Crystal	Space group	System	Theory	Remark	Result	observed
ZrGeSi2O8	C2, No. 5	-	SevenNet-0 (machine-learned potential)	-	frequency of the lowest Γ-point optical mode (negative values denote imaginary frequencies) 33.21 1/cm	-
cubic SrTiO3	Pm-3m, No. 221	-3% [001] uniaxial strain, lateral dimensions fixed	GW (G₀W₀@LDA)	-	theoretical direct band gap 3.771 eV	unstrained SrTiO3 (perovskite, Pm-3m): smallest direct gap 3.75 eV (ellipsometry)
SrAl2ZrO6	R32, No. 155	P = 16 GPa	HSE06@PBE	-	theoretical direct band gap 5.724 eV	-
Pt2NiSi6	P-3m1, No. 164	-	PET-OMat-S (machine-learned potential)	-	elastic constant C11 151.8 GPa; elastic constant C12 126.7 GPa; elastic constant C13 141.6 GPa; elastic constant C33 160.4 GPa; elastic constant C44 -9.04 GPa	-
La2O3	P6/mmm, No. 191	initial space group P-62m	PW91	doubtful: it includes the strain energy of another functional's geometry	total energy with respect to the P-3m1 structure 226.9 meV per atom	-
VCrCl6	-	2D form	revPBE	-	total magnetic moment per atom 0.62 μB/atom	-
PbSi4C3Ge2	R3m, No. 160	-	rev-vdW-DF2	-	lattice parameter a 3.171 Å; unit-cell parameter c 52.78 Å; density 5.428 g/cm^3; mean nearest-neighbour distance 2.107 Å	-
HfZrO4	P2_1/m, No. 11	under uniaxial strain of +1% in the [100] direction	LDA	doubtful	directionally averaged hole effective mass (harmonic mean) 1.196 m_e	-
3C-SiC	F-43m, No. 216	+3% [110] uniaxial strain, lateral dimensions fixed	GW (G₀W₀@PBE)	-	theoretical direct band gap 5.284 eV	unstrained SiC (cubic, F-43m): smallest direct gap 6.0 eV (300 K)
Sn3CGe2	P3m1, No. 156	-	LDA	-	elastic constant C44 39.13 GPa	-
Cd4ZnS5	Imm2, No. 44	-	PBE	-	electron effective mass m* 0.13 m_e	-
GeSn7	P-43m, No. 215	-	r2SCAN	-	density 5.570 g/cm^3; mean nearest-neighbour distance 2.751 Å; lattice parameter a 6.458 Å; average nearest-neighbor distance at the 4-coordinate Sn site 2.811 Å	-
VTaO4	Pnc2, No. 30	-	r2SCAN	doubtful: it includes the strain energy of another functional's geometry	enthalpy of formation -2.92 eV per atom	-
PbCaTi2O6	Cmcm, No. 63	-	revPBE	-	enthalpy of formation -2.73 eV per atom	-
SnSi3C4	P-43m	-1.2% uniaxial strain along [111]	PBEsol	-	frequency of the lowest Γ-point optical mode (negative values denote imaginary frequencies) 216.9 1/cm; mean electronic dielectric constant ε∞ 8.012; directionally averaged long-wavelength refractive index 2.830	-
Al4Te2SeS	Cm, No. 8	-	PET-OMAD-S (machine-learned potential)	without LO-TO splitting	highest-frequency Γ mode without LO–TO splitting 433 1/cm	-
Zn3TlPAs2	P-6m2, No. 187	-1% isotropic strain within the (0001) plane	r2SCAN	-	cell volume per atom 21.4 Å3/atom	-
C54 TiSi2	Fddd	-1.5% uniaxial strain along [001]	LDA	-	DOS within ~0.2 eV of EF 0.363 states/eV per atom	-
Mg3CdZn2O6	P3m1, No. 156	-2% isotropic strain within the (0001) plane	PBE	-	cell volume per atom 12.7 Å3/atom	-
AlBN2	P-62m, No. 189	P = 2 GPa	rev-vdW-DF2	-	cell volume per atom 10.6 Å3/atom	-
MgCd3Se4	Amm2, No. 38	-	PBE	doubtful	mean electronic dielectric constant ε∞ 6.866; directionally averaged long-wavelength refractive index 2.620	-
TiO2	P6_222, No. 180	-2% isotropic strain within the (10-10) plane	PBE	without LO-TO splitting	highest-frequency Γ mode without LO–TO splitting 972 1/cm	unstrained TiO2 (rutile, P42/mnm): highest zone-centre phonon 826 cm⁻¹ (Raman)
Cu3Au-type PtCu3	-	-	r2SCAN	-	frequency of the lowest Γ-point optical mode (negative values denote imaginary frequencies) 136.7 1/cm	-
TiSiC2	P6_3mc, No. 186	-1.5% isotropic strain within the (0001) plane	PBEsol	-	lattice parameter a 3.121 Å; unit-cell parameter c 10.73 Å; density 3.668 g/cm^3; mean nearest-neighbour distance 1.916 Å; shortest C nearest-neighbour distance 1.892 Å; longest center-to-vertex distance in the C coordination polyhedron 2.068 Å	-
YTaO4	P-4m2, No. 115	P = 4 GPa	PBE	-	lattice parameter a 3.565 Å; unit-cell parameter c 5.369 Å; density 8.125 g/cm^3; mean nearest-neighbour distance 2.098 Å; shortest Ta nearest-neighbour distance 2.021 Å; longest center-to-vertex distance in the Ta coordination polyhedron 2.021 Å	YTaO4 (phase not stated) at ambient pressure: density 7.5 g/cm³ (Nb-activated phosphor)
Pb4Sn3Se7	R3m	-	MACE-MPA-0 (machine-learned potential)	without LO-TO splitting	highest-frequency Γ mode without LO–TO splitting 168 1/cm	-
HgInAlTe4	I-4	+2.4% uniaxial strain along [110], other dimensions held	PBEsol	-	mean nearest-neighbour distance 2.695 Å; shortest Te nearest-neighbour distance 2.639 Å; longest center-to-vertex distance in the Te coordination polyhedron 2.849 Å	-
In2Sb2Se3Te3	Imm2	-3% uniaxial strain along [001]	r2SCAN	-	DOS within ~0.2 eV of EF 0.350 states/eV per atom; total energy per atom referenced to zero strain 3.036 meV per atom; applied uniaxial stress (σ > 0 for tension) -1.153 GPa	-
Mg5ZnSe6	Cmmm	-	r²SCANh	-	theoretical direct band gap 1.883 eV	-
Cr2VWMn4	R-3m, No. 166	(0001) plane strained biaxially by +2.25%, remaining dimensions unchanged	PBEsol	-	DOS within ~0.2 eV of EF 1.407 states/eV per atom; total energy per atom referenced to zero strain 21.28 meV per atom; mean in-plane stress σ∥ (positive = tensile) 12.83 GPa	-
SnSi5Ge6	Pmm2	-	SevenNet-0 (machine-learned potential)	-	bulk modulus B0 67 GPa	-
GeO2	Pa-3, No. 205	-	PBEsol	-	bulk modulus B0 257 GPa	GeO2 (rutile structure, P42/mnm): bulk modulus 257.6 GPa (298 K, adiabatic)